Relaxed structures from a DFT study of Co on Zr's site in PbZrO3 (Pbam)

They can include metastable forms and reference structures, such as a clean host or a free molecule. Learned potentials proposed many of the starting structures, and made any amorphous part.

A periodic cell (CoO96Pb32Zr31, charge +5), relaxed in r2SCAN:
160
Lattice="0 11.8259 -8.2202 0 -11.8259 -8.2202 -11.8314 0 -8.2202" pbc="T T T"
O -8.836 0.031 -22.405
O -11.63 0.329 -22.386
O -10.503 -1.764 -20.524
Pb -10.593 1.426 -20.505
O -5.884 0.146 -18.977
O -11.715 0.152 -18.832
O -8.744 -0.081 -18.714
O -8.869 2.997 -18.67
O -11.604 6.123 -18.621
Zr -10.351 -7.351 -18.482
Zr -7.4 1.515 -18.476
O -11.446 -5.514 -18.415
Zr -10.295 -1.41 -18.443
Zr -10.424 4.478 -18.415
O -6.234 -2.682 -18.325
O -11.773 3.002 -18.287
O -5.781 2.96 -18.138
O -9.283 -3.246 -18.042
O -4.744 -1.192 -16.457
O -7.226 1.218 -16.466
Pb -10.653 1.544 -16.453
O -10.013 4.736 -16.458
O -7.717 7.015 -16.464
O -7.687 -4.819 -16.405
Pb -10.041 -4.553 -16.355
Pb -7.142 -1.488 -16.435
O -10.63 -0.989 -16.443
O -1.158 1.183 -16.405
Pb -4.65 1.647 -16.428
Pb -10.082 7.471 -16.388
Pb -10.623 -10.394 -16.263
Pb -7.612 -7.448 -16.326
O -9.956 -6.782 -16.293
Pb -7.506 4.505 -16.282
O -2.769 3.061 -14.787
O -9.191 -3.259 -14.702
O -5.722 2.907 -14.701
O -9.011 8.8 -14.661
O -6.152 -2.783 -14.61
O -0.189 -2.699 -14.593
O -11.626 2.833 -14.593
O -8.929 -8.708 -14.488
Co -10.344 -7.117 -14.506
O -11.283 -5.523 -14.46
O -3.17 -3.116 -14.501
O -8.641 3.165 -14.48
Zr -4.468 -7.369 -14.377
Zr -10.346 -1.469 -14.421
Zr -4.413 -1.493 -14.378
Zr -1.609 1.372 -14.373
Zr -7.445 1.471 -14.388
O -5.935 5.893 -14.366
Zr -7.353 7.43 -14.361
Zr -10.273 10.373 -14.351
Zr -7.261 -4.446 -14.342
Zr -10.392 4.46 -14.348
Zr -4.412 4.501 -14.341
O -11.77 5.98 -14.267
O -5.784 -5.802 -14.223
O -8.881 -0.007 -14.202
O -2.95 -0.035 -14.232
O -8.718 -6.137 -13.973
O -2.871 -5.892 -14.028
O -11.817 0.016 -14.01
O -5.899 0.054 -14.023
O -2.767 5.837 -13.999
O -8.836 5.914 -14.016
O -10.513 -7.545 -12.572
Pb -1.272 4.396 -12.608
Pb -8.287 -7.713 -12.475
Pb -4.631 -10.393 -12.406
O -7.173 -9.608 -12.387
Pb -1.713 -7.344 -12.429
Pb -10.13 -4.484 -12.429
Pb -4.067 -4.441 -12.395
O -7.527 -4.026 -12.35
O -10.541 -1.836 -12.351
Pb -10.604 1.399 -12.445
O -1.305 1.946 -12.384
Pb -7.57 4.472 -12.433
O -4.601 10.031 -12.354
O -4.222 -7.727 -12.316
O -1.486 -4.066 -12.291
O -4.594 -1.807 -12.303
Pb -7.087 -1.441 -12.259
Pb -4.794 1.47 -12.311
O -7.215 1.882 -12.319
O -4.402 4.129 -12.336
O -10.377 4.194 -12.257
O -7.539 7.758 -12.301
Pb -7.094 10.34 -12.285
Pb -1.172 -1.636 -12.164
Pb -10.067 7.326 -12.2
Pb -4.072 7.364 -12.176
O -8.634 -6.165 -10.871
O -2.773 -5.968 -10.695
O -5.854 0.088 -10.58
O -11.694 0.216 -10.584
O -8.73 5.843 -10.622
O -2.852 5.939 -10.608
O -8.786 -0.057 -10.494
O -2.853 -0.071 -10.427
O -5.733 6.097 -10.416
Zr -1.509 -10.344 -10.261
Zr -4.444 -7.344 -10.294
O -5.71 -5.742 -10.251
Zr -7.332 -4.463 -10.332
Zr -10.257 -1.46 -10.284
Zr -4.362 -1.47 -10.254
Zr -7.484 1.522 -10.275
Zr -1.54 1.504 -10.306
Zr -4.414 4.455 -10.309
Zr -7.296 7.345 -10.253
Zr -1.368 7.379 -10.295
Zr -4.391 10.395 -10.287
Zr -1.395 -4.462 -10.224
O -3.18 8.733 -10.236
O -0.314 -2.634 -10.073
O -0.262 9.173 -10.102
O -9.087 -3.147 -10.032
O -6.118 -2.815 -10.032
O -5.824 2.957 -9.991
O -3.106 -3.125 -9.94
O -8.883 3.026 -9.924
O -2.878 3.017 -9.932
O -2.833 -8.757 -9.763
O -0.176 -8.473 -9.708
Pb -4.338 -4.47 -8.304
Pb -4.701 1.585 -8.295
Pb -1.684 -7.547 -8.196
O -3.971 -6.933 -8.212
O -1.636 -5.205 -8.225
Pb -7.125 -1.531 -8.247
Pb -1.311 -1.421 -8.238
O -10.612 -1.082 -8.224
O -4.729 -1.121 -8.21
O -7.197 1.212 -8.216
O -1.173 1.217 -8.229
Pb -1.751 4.355 -8.213
O -4.107 4.874 -8.208
O -1.72 7.237 -8.235
Pb -4.13 7.38 -8.224
Pb -1.219 10.291 -8.224
O -0.127 -8.091 -6.643
O -0.154 -2.827 -6.629
O -3.02 -3.063 -6.485
O -5.798 2.951 -6.519
O -6.071 -2.814 -6.438
O -2.776 3.1 -6.426
Zr -1.445 -4.397 -6.235
Zr -4.36 -1.493 -6.176
Zr -7.419 1.46 -6.209
Zr -1.376 7.422 -6.172
Zr -1.535 1.473 -6.138
O -2.982 0.038 -5.993
O -5.914 0.115 -5.768
O -1.389 -4.085 -4.179
O -1.349 1.897 -4.072
Pb -1.173 -1.543 -4.001
O -2.92 0.03 -2.195

A periodic cell (CoO96Pb32Zr31, charge +5), relaxed in r2SCAN:
160
Lattice="0 11.8259 -8.2202 0 -11.8259 -8.2202 -11.8314 0 -8.2202" pbc="T T T"
Zr -10.3 -1.458 -22.55
O -9.153 0.394 -22.043
Pb -10.806 1.574 -20.916
O -10.31 3.807 -20.642
O -10.512 -1.857 -20.524
O -11.383 0.44 -19.066
O -5.831 0.13 -18.958
O -11.365 6.257 -18.989
O -11.713 -5.775 -18.581
O -8.592 -0.163 -18.59
Zr -10.403 -7.372 -18.458
Zr -10.209 -1.43 -18.507
Zr -7.399 1.543 -18.486
Zr -10.356 4.361 -18.453
O -11.665 -8.98 -18.266
O -9.105 -3.142 -18.305
O -6.165 -2.729 -18.299
O -8.885 2.939 -18.14
O -5.8 2.925 -18.11
Pb -7.702 -7.417 -16.48
Pb -7.168 -1.42 -16.479
O -10.635 -1.102 -16.467
O -4.765 -1.124 -16.457
Pb -10.558 1.504 -16.454
O -10.096 4.885 -16.489
O -7.713 7.084 -16.476
Pb -10.568 -10.187 -16.444
O -7.659 -4.869 -16.365
Pb -10.141 -4.566 -16.372
O -7.109 1.136 -16.434
Pb -4.708 1.541 -16.412
O -10.166 -7.084 -16.274
Pb -7.622 4.404 -16.329
Pb -10.121 7.447 -16.298
O -3.004 -2.943 -14.776
O -8.952 -3.067 -14.686
O -11.401 -9.007 -14.566
O -5.933 -3.026 -14.586
O -0.128 -2.781 -14.575
O -11.626 2.79 -14.615
O -5.684 2.767 -14.583
O -8.678 3.126 -14.61
O -8.943 8.882 -14.562
O -8.71 -8.422 -14.46
O -2.647 3.205 -14.531
Zr -7.395 -10.338 -14.352
Zr -7.361 -4.345 -14.377
Zr -10.324 -1.541 -14.431
Zr -4.412 -1.487 -14.361
Zr -7.486 1.429 -14.363
Zr -1.636 1.433 -14.441
Zr -10.445 4.48 -14.367
Zr -4.486 4.469 -14.373
Zr -7.336 7.397 -14.352
Co -10.406 -7.415 -14.32
Zr -4.54 -7.385 -14.336
O -3.067 0.092 -14.292
O -5.997 5.838 -14.309
O -8.964 0.014 -14.185
O -3.099 -5.804 -14.079
O -8.914 5.952 -14.1
O -5.992 -0.066 -14.027
O -0.02 0.083 -14.026
O -3.013 5.975 -14.025
O -6.387 -6.269 -13.895
O -9.317 -5.855 -13.784
Pb -7.921 -7.395 -12.683
Pb -1.615 4.445 -12.543
O -10.493 -2.273 -12.353
Pb -10.647 1.488 -12.396
Pb -4.801 1.563 -12.379
O -1.278 1.907 -12.373
Pb -7.728 4.461 -12.378
O -7.302 -9.487 -12.284
O -4.251 -7.752 -12.317
Pb -1.814 -7.435 -12.325
O -7.701 -4.078 -12.315
O -1.638 -4.013 -12.325
O -4.467 -1.788 -12.311
Pb -1.192 -1.583 -12.253
O -7.251 1.824 -12.318
O -4.344 4.098 -12.316
O -10.233 4.174 -12.311
Pb -4.071 7.388 -12.267
O -7.517 7.639 -12.296
O -4.581 9.991 -12.323
Pb -7.117 -1.377 -12.185
Pb -10.025 7.42 -12.19
Pb -7.084 10.307 -12.178
Pb -9.935 -4.421 -12.083
Pb -4.132 -4.431 -12.144
O -8.584 -6.252 -10.953
O -2.867 -5.917 -10.664
O -11.725 -0.051 -10.749
O -5.87 0.025 -10.57
O -8.772 -0.164 -10.535
O -8.8 5.842 -10.5
O -2.828 5.845 -10.512
O -5.74 -5.801 -10.413
O -2.725 -0.115 -10.393
O -5.802 6.009 -10.389
Zr -1.503 -10.332 -10.28
Zr -1.408 -4.427 -10.255
Zr -4.304 -1.409 -10.269
Zr -1.494 1.541 -10.29
Zr -4.47 4.459 -10.286
Zr -1.369 7.387 -10.295
Zr -4.364 10.385 -10.265
Zr -4.441 -7.404 -10.232
Zr -7.237 -4.481 -10.246
O -9.233 -3.39 -10.17
Zr -10.323 -1.484 -10.212
Zr -7.471 1.471 -10.249
Zr -7.312 7.363 -10.223
O -2.787 -8.791 -10.126
O -6.143 -2.798 -10.096
O -0.292 -2.62 -10.123
O -3.114 8.725 -10.069
O -3.196 -3.143 -10.025
O -5.806 2.854 -10
O -8.794 3.014 -10.019
O -0.243 9.072 -9.976
O -2.906 2.932 -9.912
O -0.032 3.117 -9.936
O -1.117 1.081 -8.252
Pb -4.64 1.638 -8.271
O -1.156 -10.613 -8.217
O -4.061 -7.079 -8.204
O -1.732 -4.803 -8.214
Pb -1.26 -1.55 -8.182
Pb -7.046 -1.544 -8.211
O -10.479 -1.182 -8.202
O -4.715 -1.139 -8.201
Pb -1.798 4.391 -8.197
O -4.249 4.741 -8.163
O -1.643 7.083 -8.24
Pb -4.098 7.443 -8.238
Pb -1.589 -7.365 -8.137
Pb -4.144 -4.415 -8.143
O -7.335 1.192 -8.141
Pb -1.273 10.235 -8.149
O -0.062 -2.986 -6.531
O -3.031 -3.03 -6.393
O -6.018 -2.876 -6.438
O -5.76 2.8 -6.413
O -2.821 3.064 -6.381
Zr -1.512 1.449 -6.188
Zr -1.352 -4.52 -6.145
Zr -4.356 -1.515 -6.148
Zr -1.457 7.391 -6.148
O -0.141 -6.224 -6.025
O -0.079 5.887 -6.027
O -3.033 0.069 -5.95
O -0.027 -0.122 -5.734
O -6.065 0.027 -5.716
Pb -4.544 1.426 -4.154
O -1.582 -4.117 -4.116
O -1.31 1.812 -4.134
Pb -1.259 -1.449 -4.038
O -2.868 -0.054 -2.274

A periodic cell (CoO48Pb16Zr15, charge +5), relaxed in r2SCAN with forces of up to 0.12 eV/Å left:
80
Lattice="-5.9157 0 8.2202 5.9157 0 8.2202 0 11.8259 0" pbc="T T T"
O -0.175 8.963 1.796
O 0.383 2.857 1.915
Co 1.514 4.359 2.174
O 0.042 0.105 2.595
O 0.102 5.57 2.563
Pb 0.91 1.736 3.892
Pb 1.909 7.344 3.861
O 1.623 3.836 4.005
O -1.319 2.452 4.085
Pb -1.403 4.791 4.098
O -1.653 7.683 4.074
O 1.411 9.572 4.13
Pb -1.243 10.37 4.144
O 0.2 0.257 5.416
O -2.81 5.664 5.634
O 2.684 6.136 5.625
O -0.107 5.798 5.669
O -2.714 11.706 5.906
O 3.07 11.78 6.005
Zr 1.596 10.382 6.147
Zr 4.386 1.536 6.195
Zr -1.537 1.587 6.213
Zr -1.436 7.449 6.156
Zr -4.313 10.409 6.16
O 3.171 3.201 6.312
Zr 1.477 4.449 6.26
O -3.245 8.545 6.253
O 0.164 2.889 6.435
O -0.251 9.09 6.352
O -2.923 2.965 6.546
O 2.88 8.874 6.551
Pb 4.73 10.352 8.054
O -1.235 1.124 8.19
O 1.767 4.855 8.211
O 4.129 6.94 8.207
O -1.808 7.041 8.182
Pb 1.699 7.523 8.155
O -4.6 10.585 8.232
O 1.152 10.713 8.156
O 4.72 1.236 8.261
Pb 1.211 1.584 8.266
Pb -4.604 1.703 8.262
Pb -1.879 4.409 8.342
Pb -4.261 7.339 8.277
Pb -1.211 10.366 8.264
Pb 4.263 4.47 8.411
O -4.277 4.743 8.374
O 2.948 2.939 9.918
O 0.105 2.844 10.002
O 2.756 8.681 9.989
O -0.112 8.951 9.985
O -2.863 3.12 10.123
O -3.184 8.639 10.089
Zr 4.273 1.493 10.204
Zr -1.34 7.425 10.212
Zr 4.381 7.51 10.247
Zr -1.564 1.459 10.295
Zr 1.391 4.415 10.336
Zr -4.374 10.327 10.256
Zr 1.507 10.406 10.282
O -0.051 5.88 10.361
O 3.038 11.773 10.467
O -3.013 0.009 10.556
O -0.037 11.797 10.551
O 3.234 5.605 10.685
O -3.185 5.793 10.678
Pb -1.765 4.337 12.247
O -1.278 1.832 12.337
O -1.706 7.703 12.274
O 1.394 9.983 12.31
Pb 1.147 1.602 12.399
O 1.327 4.053 12.354
Pb -1.167 10.431 12.431
Pb 1.706 7.488 12.495
O 0.052 11.802 14.105
O 0.048 6.002 14.29
Zr 1.4 4.446 14.4
Zr -1.435 7.407 14.361
O -0.188 9.003 14.52
O 0.19 2.811 14.626

A periodic cell (CoO48Pb16Zr15, charge +4, atomic moments summing to 1 μB), relaxed in r2SCAN with forces of up to 0.17 eV/Å left:
80
Lattice="-5.9157 0 8.2202 5.9157 0 8.2202 0 11.8259 0" pbc="T T T"
O 0.234 3.387 1.599
O -0.296 9.107 1.839
O 0.36 6.112 1.873
Zr -1.388 7.378 1.995
O 0.072 0.184 2.29
O 1.386 4.242 3.886
Pb -1.592 4.353 3.909
Pb 1.138 1.393 4.117
O -1.347 1.839 4.102
Pb 1.772 7.276 4.086
O -1.608 7.714 4.113
O 1.288 10.038 4.065
Pb -1.184 10.175 4.171
O 3.272 5.633 5.576
O 0.098 0.121 5.883
O -2.754 5.734 5.856
O 2.943 2.953 5.98
O 0.248 6.11 6.016
O -2.87 11.641 6.027
O 3.057 11.719 6.012
Zr -1.603 1.42 6.136
Zr 1.537 10.315 6.145
Zr 4.403 1.466 6.198
Zr 1.387 4.408 6.218
Zr -1.386 7.271 6.163
Zr -4.447 10.344 6.183
O 2.679 8.584 6.288
O -0.343 9.095 6.296
O 0.009 2.959 6.391
O -2.97 2.937 6.56
O -3.386 8.517 6.594
Pb 1.146 1.44 8.1
O -1.239 1.159 8.223
O 4.612 1.332 8.238
O 1.737 4.725 8.161
O -1.784 6.933 8.231
Pb -4.092 7.136 8.212
O 4.11 7.152 8.186
Pb 1.724 7.391 8.248
Pb -1.285 10.268 8.155
Pb 4.607 10.283 8.209
O 1.147 10.616 8.213
O -4.84 10.731 8.19
Pb -1.657 4.314 8.259
Pb 4.49 4.365 8.33
Pb -4.738 1.672 8.354
O -3.978 4.933 8.391
O -3.387 8.485 9.855
O 0.188 2.82 9.972
O -0.266 8.988 10.026
O 2.745 8.684 10.117
Zr -1.52 1.383 10.238
O -2.96 3.113 10.22
O 3.214 3.119 10.162
Zr 1.467 4.399 10.239
Co -4.361 4.557 10.211
Zr -4.45 10.352 10.212
Zr 4.248 1.339 10.3
Zr -1.359 7.311 10.298
Zr 1.451 10.265 10.3
O 0.118 5.963 10.361
O -2.932 11.75 10.406
O 2.841 11.808 10.424
O 3.109 5.853 10.562
O -0.043 0.044 10.709
O -2.861 5.677 10.719
Pb 1.191 1.471 12.237
Pb -2.306 4.079 12.238
O -1.249 2.149 12.29
O 1.525 4.178 12.344
Pb 1.852 7.335 12.271
O -1.601 7.734 12.298
O 1.307 9.913 12.355
Pb -1.258 10.292 12.428
O 0.03 0.129 13.937
Zr 1.513 4.412 14.328
Zr -1.387 7.367 14.365
O -0.368 9.136 14.545
O 0.369 6.234 14.72
O 0.041 3.034 14.79

A periodic cell (CoO96Pb32Zr31, charge +4, atomic moments summing to 0.9 μB), relaxed in r2SCAN:
160
Lattice="0 11.8259 -8.2202 0 -11.8259 -8.2202 -11.8314 0 -8.2202" pbc="T T T"
O -8.828 0.021 -22.359
O -11.726 0.177 -22.298
O -10.432 4.193 -20.728
Pb -10.68 1.47 -20.576
O -10.482 -1.842 -20.526
O -5.905 0.125 -18.977
O -11.72 0.108 -18.85
O -8.763 -0.106 -18.651
O -11.651 6.091 -18.604
Zr -10.327 -1.447 -18.461
Zr -7.427 1.469 -18.47
O -8.802 3.042 -18.543
Zr -10.49 4.444 -18.474
O -6.247 -2.725 -18.295
O -11.496 -5.61 -18.166
O -11.758 2.928 -18.238
O -5.762 2.901 -18.184
O -11.718 -8.848 -18.142
O -9.3 -3.292 -18.022
O -4.802 -1.15 -16.459
O -7.162 1.201 -16.457
Pb -10.66 1.495 -16.456
O -10.024 4.755 -16.498
O -7.686 7.012 -16.474
Pb -10.638 -10.143 -16.393
Pb -7.536 -7.45 -16.399
O -7.7 -4.889 -16.415
Pb -10.002 -4.692 -16.435
Pb -7.178 -1.508 -16.448
O -10.703 -1.069 -16.436
Pb -4.695 1.579 -16.439
Pb -7.632 4.432 -16.435
Pb -10.126 7.471 -16.415
O -9.889 -6.89 -16.281
O -11.512 -8.504 -14.87
O -9.279 -3.353 -14.782
O -3.166 -3.089 -14.581
O -6.174 -2.823 -14.641
O -0.211 -2.739 -14.578
O -11.65 2.831 -14.639
O -5.715 2.845 -14.614
O -8.662 3.145 -14.565
O -2.702 3.104 -14.612
O -9.072 8.726 -14.584
Co -10.28 -7.264 -14.455
O -11.406 -5.71 -14.529
O -8.827 -8.637 -14.45
Zr -4.48 -7.369 -14.374
Zr -10.343 -1.496 -14.414
Zr -4.441 -1.506 -14.386
Zr -1.623 1.364 -14.363
Zr -7.476 1.455 -14.375
Zr -10.416 4.444 -14.399
Zr -4.447 4.459 -14.405
Zr -7.335 7.398 -14.408
Zr -10.28 10.402 -14.38
Zr -7.294 -4.473 -14.345
O -11.76 5.984 -14.319
O -5.878 -5.887 -14.208
O -8.873 -0.048 -14.245
O -3.014 -0.009 -14.25
O -5.909 5.912 -14.196
O -2.835 5.89 -14.055
O -2.896 -5.922 -14.022
O -11.79 0.016 -13.988
O -5.934 0.034 -14.018
O -8.838 5.898 -14.041
O -8.782 -6.119 -13.913
Pb -7.614 4.492 -12.487
O -7.19 -9.606 -12.36
Pb -8.219 -7.679 -12.408
Pb -1.803 -7.408 -12.376
Pb -10.106 -4.489 -12.354
O -7.597 -4.024 -12.369
O -10.481 -1.883 -12.356
Pb -10.67 1.4 -12.366
Pb -4.793 1.464 -12.356
Pb -1.746 4.39 -12.416
Pb -10.032 7.406 -12.405
Pb -4.051 7.426 -12.36
Pb -4.638 -10.349 -12.328
O -4.214 -7.733 -12.324
Pb -4.083 -4.45 -12.255
O -1.508 -4.091 -12.305
O -4.627 -1.813 -12.33
Pb -1.155 -1.634 -12.255
Pb -7.118 -1.432 -12.26
O -7.264 1.854 -12.324
O -1.321 1.868 -12.348
O -4.207 4.092 -12.334
O -10.316 4.197 -12.314
O -7.597 7.74 -12.308
O -4.632 10.006 -12.331
Pb -7.108 10.322 -12.32
O -8.662 -6.144 -10.853
O -2.795 -5.956 -10.626
O -11.763 0.062 -10.646
O -5.891 0.059 -10.595
O -8.743 5.814 -10.602
O -2.845 5.863 -10.613
O -8.804 -0.067 -10.475
O -5.744 -5.77 -10.429
O -2.897 -0.07 -10.413
O -5.804 6.012 -10.428
Zr -1.529 -10.357 -10.266
Zr -4.455 -7.369 -10.254
Zr -7.313 -4.459 -10.334
Zr -10.279 -1.482 -10.278
Zr -4.383 -1.469 -10.284
Zr -7.475 1.491 -10.286
Zr -1.546 1.454 -10.292
Zr -10.319 4.439 -10.319
Zr -4.448 4.46 -10.297
Zr -7.309 7.328 -10.285
Zr -1.409 7.381 -10.28
Zr -4.402 10.369 -10.281
Zr -1.384 -4.436 -10.226
O -9.122 -3.209 -10.076
O -3.189 -3.144 -10.105
O -6.167 -2.784 -10.082
O -0.325 -2.646 -10.107
O -3.192 8.726 -10.13
O -0.241 9.09 -10.065
O -2.807 -8.777 -9.976
O -5.793 2.904 -10.015
O -8.82 3.033 -9.9
O -2.849 3.01 -9.946
Pb -7.121 -1.528 -8.255
Pb -4.682 1.584 -8.287
O -1.163 -10.581 -8.177
Pb -1.596 -7.517 -8.204
O -4.158 -7.008 -8.209
O -1.79 -4.643 -8.205
Pb -4.173 -4.414 -8.225
Pb -1.31 -1.491 -8.215
O -10.596 -1.192 -8.219
O -4.744 -1.178 -8.211
O -1.171 1.115 -8.219
O -7.175 1.187 -8.207
Pb -1.766 4.372 -8.219
O -4.133 4.826 -8.216
O -1.766 7.155 -8.224
Pb -4.152 7.42 -8.223
Pb -1.188 10.282 -8.221
O -5.765 2.897 -6.501
O -6.128 -2.79 -6.389
O -0.245 -2.749 -6.411
O -2.78 3.075 -6.43
O -3.132 -3.102 -6.299
Zr -1.359 -4.442 -6.196
Zr -4.374 -1.48 -6.155
Zr -7.403 1.448 -6.202
Zr -1.537 1.459 -6.154
Zr -1.415 7.391 -6.164
O -2.966 0.004 -6
O -5.929 0.104 -5.733
O -1.503 -4.119 -4.132
Pb -1.155 -1.531 -4.078
O -1.337 1.847 -4.097
O -2.959 0.003 -2.192

A periodic cell (CoO48Pb16Zr15, charge +4, atomic moments summing to 1 μB), relaxed in r2SCAN with forces of up to 0.16 eV/Å left:
80
Lattice="-5.9157 0 8.2202 5.9157 0 8.2202 0 11.8259 0" pbc="T T T"
O -0.206 8.986 1.82
O 0.271 2.959 2.036
O 0.188 0.107 2.582
O 0.399 5.832 2.641
Pb 1.906 7.28 3.747
Pb 0.785 1.779 4.026
O 1.706 3.83 4.005
O -1.439 1.878 4.096
Pb -1.554 4.689 4.147
O -1.676 7.553 4.115
O 1.42 9.466 4.146
Pb -1.195 10.359 4.238
O 0.254 0.132 5.476
O 2.689 6.097 5.523
O -2.975 5.86 5.997
O -0.045 5.883 5.991
O -2.742 11.681 6.011
O 3.081 11.746 6.037
Zr -1.588 1.54 6.2
Zr 4.401 1.5 6.22
O 0.207 2.81 6.171
Zr 1.455 4.473 6.217
Zr -1.402 7.389 6.211
Zr 1.6 10.334 6.175
Zr -4.341 10.397 6.192
O 3.217 3.199 6.322
O -3.21 8.636 6.288
O -0.276 9.13 6.359
O -2.876 3.014 6.574
O 2.876 8.814 6.597
Pb 4.696 10.284 8.124
O -1.16 1.122 8.195
O 1.772 4.76 8.18
O 4.161 6.941 8.2
O -1.78 7.084 8.25
Pb -4.211 7.338 8.222
Pb 1.724 7.431 8.199
Pb -1.242 10.357 8.248
O 1.153 10.711 8.18
O 4.767 1.187 8.273
Pb 1.216 1.529 8.282
O -4.621 10.555 8.262
Pb -4.663 1.732 8.361
Pb 4.252 4.419 8.4
Pb -1.868 4.451 8.389
O -4.256 4.729 8.571
O 0.119 2.845 10.042
O 2.986 2.912 9.961
O 2.779 8.671 10.018
O -0.143 8.981 10.013
O -2.914 3.024 10.112
O -3.254 8.514 10.127
Zr -1.55 1.441 10.298
Zr 4.265 1.424 10.256
Zr 1.453 4.424 10.312
O 0.049 5.907 10.35
Zr -1.305 7.388 10.252
Zr 4.388 7.46 10.262
Zr -4.377 10.319 10.282
Zr 1.499 10.351 10.296
Co -4.329 4.395 10.415
O 3.037 11.705 10.366
O 3.206 5.665 10.497
O -2.854 11.676 10.482
O 0.043 0.019 10.618
O -2.945 5.708 10.696
O -1.282 1.795 12.346
O -1.708 7.724 12.282
O 1.41 9.98 12.328
Pb 1.146 1.516 12.362
O 1.518 4.12 12.37
Pb -1.708 4.319 12.359
Pb -1.199 10.433 12.418
Pb 1.743 7.515 12.575
O 0.058 11.809 14.059
O -0.082 5.865 14.309
Zr 1.409 4.441 14.362
Zr -1.454 7.397 14.361
O -0.173 8.96 14.544
O 0.204 2.796 14.654

A periodic cell (CoO96Pb32Zr31, charge +4, atomic moments summing to 1 μB), relaxed in r2SCAN:
160
Lattice="0 11.8259 -8.2202 0 -11.8259 -8.2202 -11.8314 0 -8.2202" pbc="T T T"
Zr -10.279 -1.439 -22.575
O -8.831 0.016 -22.381
O -11.633 0.34 -22.391
O -10.506 4.112 -20.813
O -10.568 -1.73 -20.545
Pb -10.598 1.408 -20.474
Pb -10.106 -4.439 -20.339
O -5.902 0.121 -19
O -11.744 0.121 -18.794
O -11.606 -5.684 -18.744
O -8.761 -0.037 -18.747
O -11.66 6.053 -18.681
O -8.852 3.007 -18.636
Zr -10.398 -7.357 -18.456
Zr -10.252 -1.423 -18.469
Zr -7.393 1.521 -18.456
O -9.119 -3.14 -18.369
Zr -10.43 4.452 -18.38
O -6.187 -2.698 -18.311
O -11.752 2.954 -18.256
O -5.764 2.919 -18.128
O -4.746 -1.173 -16.452
O -7.207 1.159 -16.457
O -7.76 6.989 -16.467
O -7.688 -4.731 -16.398
Pb -10.162 -4.428 -16.375
Pb -7.116 -1.503 -16.419
O -10.574 -1.112 -16.437
O -1.19 1.163 -16.394
Pb -10.671 1.522 -16.416
Pb -4.629 1.615 -16.416
O -10.055 4.738 -16.441
Pb -10.082 7.49 -16.374
Pb -10.669 -10.332 -16.251
Pb -7.727 -7.388 -16.297
O -10.086 -6.905 -16.264
Pb -7.522 4.514 -16.227
O -2.794 3.049 -14.802
O -5.73 2.875 -14.694
O -9.006 8.803 -14.652
O -6.112 -2.815 -14.611
O -0.202 -2.715 -14.585
O -11.633 2.816 -14.58
O -8.92 -8.718 -14.512
Co -10.416 -7.21 -14.458
O -9.133 -3.211 -14.516
O -3.167 -3.114 -14.536
O -8.678 3.114 -14.52
O -5.934 5.879 -14.451
Zr -4.506 -7.379 -14.368
Zr -10.303 -1.492 -14.388
Zr -4.402 -1.487 -14.359
Zr -7.444 1.478 -14.382
Zr -7.297 -4.415 -14.342
Zr -1.6 1.388 -14.342
Zr -10.406 4.453 -14.328
Zr -4.434 4.482 -14.342
Zr -7.364 7.409 -14.344
O -5.88 -5.878 -14.219
O -11.49 -5.757 -14.193
O -8.88 -0.003 -14.169
O -2.946 -0.029 -14.221
O -11.818 5.935 -14.205
O -8.829 5.868 -14.051
O -8.813 -6.152 -13.967
O -2.912 -5.897 -14.016
O -11.815 0.006 -14.034
O -5.914 0.021 -13.999
O -2.805 5.824 -13.976
Pb -8.281 -7.708 -12.472
Pb -1.337 4.462 -12.527
Pb -4.62 -10.412 -12.411
O -7.191 -9.595 -12.384
Pb -1.726 -7.331 -12.423
Pb -10.148 -4.473 -12.438
Pb -4.106 -4.449 -12.393
Pb -10.596 1.381 -12.444
O -1.322 1.921 -12.354
O -4.592 10.006 -12.355
O -4.256 -7.743 -12.308
O -7.492 -4.069 -12.325
O -1.57 -4.038 -12.301
O -10.573 -1.816 -12.318
O -4.567 -1.834 -12.294
Pb -7.097 -1.41 -12.266
Pb -4.806 1.482 -12.266
O -7.227 1.863 -12.311
O -10.263 4.106 -12.256
O -4.401 4.118 -12.335
Pb -7.69 4.461 -12.34
O -7.434 7.661 -12.318
Pb -1.174 -1.632 -12.152
Pb -7.097 10.331 -12.249
Pb -4.138 7.344 -12.139
O -8.691 -6.17 -10.895
O -2.848 -5.954 -10.713
O -5.881 0.032 -10.595
O -11.703 0.203 -10.552
O -8.79 5.865 -10.552
O -2.861 5.909 -10.626
O -8.792 -0.07 -10.496
O -2.881 -0.067 -10.398
O -5.745 6.075 -10.398
Zr -1.509 -10.367 -10.261
Zr -4.461 -7.36 -10.284
Zr -7.35 -4.473 -10.328
Zr -10.273 -1.457 -10.261
Zr -7.493 1.511 -10.255
Zr -1.546 1.488 -10.289
Zr -4.443 4.446 -10.299
Zr -1.383 7.369 -10.279
Zr -4.388 10.375 -10.287
O -5.761 -5.788 -10.212
Zr -1.428 -4.5 -10.243
Zr -4.359 -1.486 -10.244
Zr -7.319 7.378 -10.231
O -3.195 8.708 -10.2
O -0.259 -2.729 -10.074
O -0.265 9.139 -10.083
O -9.09 -3.147 -10.02
O -6.096 -2.866 -9.984
O -5.794 2.893 -10.018
O -3.103 -3.132 -9.91
O -8.852 3.032 -9.946
O -2.873 3.016 -9.92
O -2.825 -8.751 -9.772
O -0.167 -8.55 -9.69
Pb -4.428 -4.463 -8.295
Pb -4.687 1.573 -8.279
Pb -1.691 -7.582 -8.183
O -3.958 -6.937 -8.209
O -1.504 -5.294 -8.226
Pb -7.125 -1.549 -8.238
Pb -1.245 -1.471 -8.226
O -10.627 -1.103 -8.21
O -4.736 -1.112 -8.203
O -7.191 1.179 -8.209
O -1.186 1.192 -8.207
Pb -1.772 4.34 -8.196
O -4.119 4.848 -8.2
O -1.729 7.187 -8.224
Pb -4.158 7.37 -8.206
Pb -1.222 10.294 -8.211
O -0.145 -8.258 -6.647
O -3.024 -3.097 -6.514
O -6.052 -2.856 -6.476
O -0.16 -2.858 -6.515
O -5.789 2.902 -6.511
O -2.786 3.085 -6.409
Zr -1.456 -4.451 -6.206
Zr -4.356 -1.528 -6.179
Zr -7.411 1.441 -6.208
Zr -1.394 7.415 -6.163
Zr -1.542 1.455 -6.124
O -2.994 0.017 -5.986
O -5.929 0.079 -5.742
O -1.439 -4.091 -4.159
Pb -1.159 -1.582 -4.051
O -1.354 1.879 -4.066
O -2.954 0.04 -2.194
